Simulation summary

[r²SCAN] Cd3Hg3Se2Te4 in No. 8, +1.2% uniaxial strain parallel to [010]: mean atomic volume = 33.3 Å^3/atom
[r2SCAN+SOC] HfTa3In8 in No. 139: mean atomic volume = 21.8 Å^3/atom
[N12] Nb2IrZn in P4/mmm: mean atomic volume = 15.8 Å^3/atom
[r²SCAN] rock-salt PbTe in Fm-3m: mean atomic volume = 34.9 Å^3/atom [expt.: volume 33.36 Å³/atom (120 K, diffraction)]
[HSE] Ni5AuSn6 in No. 148: mean atomic volume = 17.8 Å^3/atom
[GGA-PBEsol] ordered BaS0.5Se0.5 in No. 166: mean atomic volume = 33.4 Å^3/atom
[r²SCAN] CaAu2O4 in I41/a: mean atomic volume = 13.0 Å^3/atom [expt.: volume 12.86 Å³/atom (diffraction)]
[r²SCAN] HfRu2B2 in No. 139, under 8 GPa: mean atomic volume = 11.7 Å^3/atom
[rev-vdW-DF2] LaAsO4 in No. 88: mean atomic volume = 13.4 Å^3/atom
[r²SCAN] Mg5TiAl2 in No. 21: mean atomic volume = 19.8 Å^3/atom
[vdW-DF3-opt2] ordered Ge0.5Si2.5C in No. 38: mean atomic volume = 15.2 Å^3/atom
[SevenNet-l3i5 (machine-learned potential)] Be3ZnSeTe3 in No. 160: mean atomic volume = 23.1 Å^3/atom